DFT results

1. AgGe2SbTe4 (#6): DFT (r2SCAN) mean atomic volume 28.3 Å³ per atom
2. wurtzite InP (P63mc): r²SCAN+rVV10 E_f -0.34 eV atom⁻¹ [expt.: InP (F-43m): formation enthalpy = -88.7 kJ/mol (298 K)]
3. Sr14Fe14O39 (#1): r²SCAN+U bulk modulus K 142 GPa
4. palladium diarsenide (PdAs2) (#58): DFT (r2SCAN) total magnetic moment per atom 0.00 μB per atom
5. HfCrSi (#62): DFT (r2SCAN) maximum atomic magnetic moment μ_max 2.52 Bohr magnetons, magnetic polarization J 0.00 T, magnitude of the spin polarisation of the Fermi-level density of states 0.00 %, min(E_non-FM) − EFM -220 meV per magnetic atom
6. Bi3AsTe6 (#160), (0001) surface: r²SCAN+rVV10 (remark: from the mean of two unlike faces) semilocal electron affinity χ = E_vac − EC 4.52 eV, semilocal IP 4.86 eV
7. Nb2VAlB8 (#191), (0001) surface: DFT (r2SCAN) E_vac − EF 4.78 eV
8. TaMnSi (#189), (131) surface: DFT (r2SCAN) adsorption energy of intact H2 (r²SCAN) -0.68 eV
9. TaW3B4 (Pmm2), (112) surface: DFT (PBEsol) surface energy σ 3.21 J m-2
10. CoAlSi (#11): DFT (r2SCAN) bulk modulus K 153 GPa
11. CuHg2AlS4 (#82): hybrid DFT (HSE06) mean atomic volume 22.0 Å³ per atom
12. Nb7Ni6 (#166): DFT (r2SCAN) E_f -0.21 eV atom⁻¹
13. LiNiVO4 (P4122): r²SCAN+U density 4.36 g cm⁻³, signed distance to the hull of all other phases (positive above) -7 meV atom⁻¹ [expt.: LiNiVO4 (spinel, Fd-3m): density = 4.328 g/cm³ (X-ray density)]
14. GaGeSe (#166): r²SCAN+D4 density 5.07 g cm⁻³, signed distance to the hull of all other phases (positive above) 8 meV atom⁻¹
15. Hf2SiC (#194), (10-10) surface: DFT (r2SCAN) surface energy σ 1.88 J m-2
16. V5Sb4 (#87): DFT (r2SCAN) mean atomic volume 20.5 Å³ per atom
17. HgAu2SnTe3S (#8): hybrid DFT (HSE06) calculated direct band gap 0.48 eV
18. VFeB (#62): DFT (r2SCAN) mean atomic volume 9.6 Å³ per atom
19. Zr3Ge (P42/n), (120) surface: DFT (r2SCAN) E_vac − EF 3.64 eV
20. FeCoSi2 (#4): DFT (r2SCAN) bulk modulus K 233 GPa
21. yttrium tetraboride (YB4) (#127), (201) surface: r²SCAN+rVV10 surface energy σ 2.39 J m-2
22. Y16Zn7CrS32 (#215): r²SCANh (remark: the magnetic order is undecided) maximum atomic magnetic moment μ_max 3.42 Bohr magnetons, magnetic polarization J 0.04 T
23. Y2Pt7Al12 (#174): DFT (r2SCAN) total magnetic moment per atom 0.00 μB per atom
24. TiFe2Al5 (#139): DFT (r2SCAN) maximum atomic magnetic moment μ_max 2.47 Bohr magnetons, magnetic polarization J 0.46 T, magnitude of the spin polarisation of the Fermi-level density of states 53 %, min(E_non-FM) − EFM 8 meV per magnetic atom
25. Nd2ZnSb4 (#115), (110) surface: r²SCAN+rVV10 E_vac − EF 4.26 eV
26. Sc8C3OS4 (R-3m): r²SCAN+rVV10 shear modulus of elasticity 101 GPa, elastic modulus (E) 242 GPa
27. Sr2AgO2Cl (#166): an estimate of Ce³⁺'s light (PBEsol ΔSCF and a learned potential's force constants) estimated ΔE_Stokes(Ce³⁺) 0.78 eV, estimated bandwidth of each component of the Ce³⁺ emission doublet at 300 K 363 meV
28. Al2SbAs (#115): hybrid DFT (HSE06) calculated direct band gap 1.33 eV, calculated band gap including spin-orbit coupling 1.14 eV
29. K3AlTe3 (P21/c): hybrid DFT (HSE06) calculated band gap 2.99 eV
30. ZrTa9Si6 (#38), nonmagnetic calculation: DFT (r2SCAN) E_f -0.59 eV atom⁻¹
31. Ta8Nb3W2 (#2), (011) surface: DFT (r2SCAN) E_vac − EF 4.21 eV
32. Na6Zn4O6(O2) (#2): hybrid DFT (HSE06) calculated direct band gap 3.39 eV